First-principles data

Se₂SnZn, freestanding sheet, biaxial in-plane strain ε = +1.2% by HSE06@PBE => calculated Eg^dir 2.087 eV
BCU (Cmcm), (001)-plane biaxial strain: +1.6% by r²SCAN => unit-cell edge length a 3.677 Å, cell length b 12.10 Å, unit cell dimension c 3.248 Å, crystal density 11.99 g/cm^3, average nearest-neighbor distance ⟨dNN⟩ 1.850 Å, shortest B–X distance (X in the first shell) 1.587 Å [experimental value: BCU (Cmcm): a = 3.59, b = 11.978, c = 3.347 Å (X-ray diffraction, on the paper's own axes)]
GaN₂NiTi₄ (P6̄m2), -1% [11̄00] uniaxial strain by mTASK => density of states within about 0.2 eV of the Fermi energy 0.582 states/eV per atom
Bi₅InSr₂ (Cmmm) by r²SCAN => mean atomic volume 32 Å³ per atom
Cu4SrCS (P-6m2) by SCAN => density of states within about 0.2 eV of the Fermi energy 0.222 states/eV per atom
CdMnTe₂ (Cm) by LDA => max. atomic spin moment ms 4.108 μ_B
ilmenite-type O₃SnZn (R3̄) by MACE-MPA-0 (machine-learned potential) => formation energy per atom -1.7 eV atom⁻¹
Si₇Sn₉ (P3m1) by r²SCAN => mean atomic volume 28 Å³ per atom
GeS₄Sc₂ (C2/m) by HSE => calculated Eg 1.2 eV
F₆KSb (R3̄) by r²SCAN => C33 42.44 GPa, C44 9.14 GPa, Poisson's ratio νH in the Hill approximation 0.262, longitudinal acoustic velocity (polycrystalline average) 3.191 km s⁻¹, shear sound speed (polycrystalline) 1.811 km s⁻¹, Debye temperature from elastic wave velocities 245.1 K
BeCd₃SeTe₃ (Amm2) by r²SCAN => hole effective mass (harmonic mean over directions) 0.258 m0, arithmetic mean of the Voigt and Reuss shear moduli 18.02 GPa, VRH-averaged elastic modulus E 47.91 GPa, Poisson's ratio νH in the Hill approximation 0.329, longitudinal acoustic velocity (polycrystalline average) 3.574 km s⁻¹
AsAuTe (C2/c) by PET-OMAD-S (machine-learned potential) (remark: doubtful: it relaxed to a cell whose proportions differ from the given one's by over 8%) => softest optical mode frequency at q = 0 (negative if unstable) 38.20 1/cm
Ag₈In₃Sn (R3m), +3% [0001] uniaxial strain by HSE12 => ΔE vs. the undeformed cell 4.377 meV atom⁻¹, uniaxial stress (tension positive) 2.383 GPa
Au₂Pb₂ScY (P3m1) by PET-MAD-S 1.6 (machine-learned potential) => softest optical mode frequency at q = 0 (negative if unstable) 49.17 1/cm
Au₃CuNi₂Sn₆ (P3̄1m), 33% unlike-species pairs, P3̄1m ordering by r²SCAN => crystal density 10.33 g/cm^3, average nearest-neighbor distance ⟨dNN⟩ 2.638 Å, unit-cell edge length a 7.185 Å, unit cell dimension c 10.67 Å
Co₆SbSi (P4/mmm), -0.75% [001] uniaxial strain by r²SCAN => net magnetization 0.7 μB per atom
AsTeY₂ (R3̄m) by HSE (remark: doubtful) => density of states within about 0.2 eV of the Fermi energy 0.338 states/eV per atom, ⟨vF⟩ 6.676 10⁵ m/s
Mg₄Se₅Y (I4/mmm) by MS0 (remark: doubtful: it includes the strain energy of another functional's geometry) => formation energy per atom -1.4 eV atom⁻¹
CuTiZr (P4/nmm) by r²SCAN => density of states within about 0.2 eV of the Fermi energy 0.596 states/eV per atom
C₄H₅N₃O₂ (P1), under 4.5 GPa pressure by RS-DDH => calculated Eg^dir 4.067 eV
ReMoS4, sheet by rSCAN => workfunction 4.6 eV
GdZn2SiGe (P4/nmm) by r²SCAN => density of states within about 0.4 eV of the Fermi energy 0.331 states/eV per atom, spin polarisation in the vicinity of the Fermi level -9.95 %, max. atomic spin moment ms 6.814 μ_B
LaCmBr₃Cl₃ (P6̄) by r²SCAN50 => max. atomic spin moment ms 6.654 μ_B
Au₂V (Immm) by BEEF-vdW (remark: not the ground state; doubtful: it relaxed to a cell whose proportions differ from the given one's by over 8%) => mean atomic volume 17 Å³ per atom [experimental value: Au2V (Cmcm): volume = 15.93 Å³/atom (diffraction)]
O₈W₂Zr (P3̄m1) by r²SCAN+D3(BJ) (remark: doubtful: it relaxed to a cell whose proportions differ from the given one's by over 8%) => mean atomic volume 16 Å³ per atom [experimental value: O8W2Zr (P213): volume = 17.44 Å³/atom (diffraction)]
O₃W (P4̄2₁m) by GGA-PBEsol (remark: doubtful) => electron band mass 0.33 m0 [experimental value: O3W (P21/c): electron mass = 0.9 m_e (298 K, approximate value)]
BePbTe₄Zn₂ (P3m1) by LDA => formation energy per atom -0.2 eV atom⁻¹
rock-salt CdO by HSE06+D3(BJ) => calculated Eg 0.9 eV [experimental value: band gap = 0.8 eV]
InN, (0001)-plane biaxial strain: +1.5% by GFN1-xTB (tight binding) => mean atomic volume 18 Å³ per atom [experimental value: unstrained InN (P63mc): volume = 15.39 Å³/atom (diffraction)]
TaIr3Al2 (P4/mmm), at 5 GPa by r²SCAN+rVV10 => mean atomic volume 14 Å³ per atom
In₃Pu (P4/mmm) by PBEsol+SOC (remark: not the ground state) => net magnetization 0.0 μB per atom
CaGa2Sb (P4/mmm) by r²SCAN+SOC => mean atomic volume 23 Å³ per atom